Calculated properties

Within r2SCAN, NaBeBO₃ (P6₃/m) (remark: without LO-TO splitting) is found to have a highest zone-center phonon of 1269 cm-1.
Within r2SCAN, sodium tantalate (NaTaO₃) (R3m) (remark: without LO-TO splitting) is found to have a highest zone-center phonon of 610 cm-1.
Within r2SCAN+rVV10, potassium ditelluride (K₂Te₂) (P6̄2m) (remark: without LO-TO splitting) is found to have a highest zone-center phonon of 175 cm-1.
Sc₃Ga₅O₁₂ (Ia3̄d) was studied in r2SCAN (remark: without LO-TO splitting), where its highest zone-center phonon equals 795 cm-1.
Within r2SCAN, sodium lanthanum oxide (NaLaO₂) (P4/nmm) (remark: without LO-TO splitting) is found to have a highest zone-center phonon of 576 cm-1.
Within r2SCAN+rVV10, bismuth selenoiodide (BiSeI) (Pnma) (remark: without LO-TO splitting) is found to have a highest zone-center phonon of 181 cm-1. Experiment gives BiSeI (Pnma) a highest zone-centre phonon of 181 cm⁻¹ (film, Raman).
Within r2SCAN+rVV10, Cu₅AuTa₂Se₈ (P4̄2m) (remark: without LO-TO splitting) is found to have a highest zone-center phonon of 276 cm-1.
ScAlSe₃ (C2/m) was studied in r2SCAN (remark: without LO-TO splitting), where its highest zone-center phonon equals 392 cm-1.
Within r2SCAN+rVV10, K2Na(BF4)3 (P213) (remark: without LO-TO splitting) is found to have a highest zone-center phonon of 1153 cm-1.
Within r2SCAN, Cs2CaF4 (I4/mmm) (remark: without LO-TO splitting) is found to have a highest zone-center phonon of 392 cm-1.
gold(III) phosphate (AuPO₄) (Ibam) was studied in r2SCAN+rVV10 (remark: without LO-TO splitting), where its highest zone-center phonon equals 1074 cm-1.
gallium(III) sulfide (Ga₂S₃) (Imm2) was studied in PBEsol (remark: without LO-TO splitting), where its highest zone-center phonon equals 394 cm-1. When Ga2S3 (Cc) is measured, the highest zone-centre phonon is 411 cm⁻¹ (powder, infrared spectroscopy).